Simulation summary

| Formula | Space group | Case | Functional | Remark | ω_max(Γ) [1/cm] | experiment |
|---|---|---|---|---|---|---|
| Zr2Te | #194 | on the lattice of Zr2Se | DFT-r2SCAN | without LO-TO splitting | 286 | - |
| Ti2In2N | #166 | - | DFT-HSE06 | without LO-TO splitting | 571 | - |
| stannite Cu2ZnSiTe4 | - | at 1.5 GPa | DFT-PBEsol | without LO-TO splitting | 355 | - |
| Mg2Al2S2Se3 | P-3m1 | - | vdW-DF-C09 | without LO-TO splitting | 563 | - |
| InAlS2 | #140 | - | SG4 | without LO-TO splitting | 509 | - |
| TaTi2Ru3 | #123 | - | PET-MAD-S 1.6 (machine-learned potential) | without LO-TO splitting | 295 | - |
| NaGeO6I | #149 | -2% biaxial strain in the (0001) plane | DFT-HSE06 | without LO-TO splitting | 757 | - |
| AgGaSe2 | #115 | - | DFT-r2SCAN | without LO-TO splitting | 266 | AgGaSe2 (I-42d): highest zone-centre phonon 252.1 cm⁻¹ (polarised infrared spectroscopy) |
| K3BO3 | #176 | - | MACE-MPA-0+D3(BJ) (machine-learned potential) | without LO-TO splitting | 1104 | - |
| CdAg2ZrS4 | I-4 | - | PET-OMat-S (machine-learned potential) | without LO-TO splitting | 352 | - |
| Ca2SrTi2O7 | #139 | - | DFT-PBEsol | without LO-TO splitting | 702 | - |
| Ni2PdSn | #63 | - | MACE-MPA-0 (machine-learned potential) | without LO-TO splitting | 217 | - |
| ZnGa2SiP4 | #121 | - | MACE-MPA-0+D3(BJ) (machine-learned potential) | without LO-TO splitting | 447 | - |
| HfPdCu4 | F-43m | - | MACE-MPA-0 (machine-learned potential) | without LO-TO splitting | 300 | - |
| Mg5Y | #65 | +2.4% shear strain between [001] and [100] | DFT-PBEsol | without LO-TO splitting | 235 | - |
| Cu2ZnSiS4 | #7 | +2% uniaxial strain along [100] | DFT-PBEsol | without LO-TO splitting | 497 | - |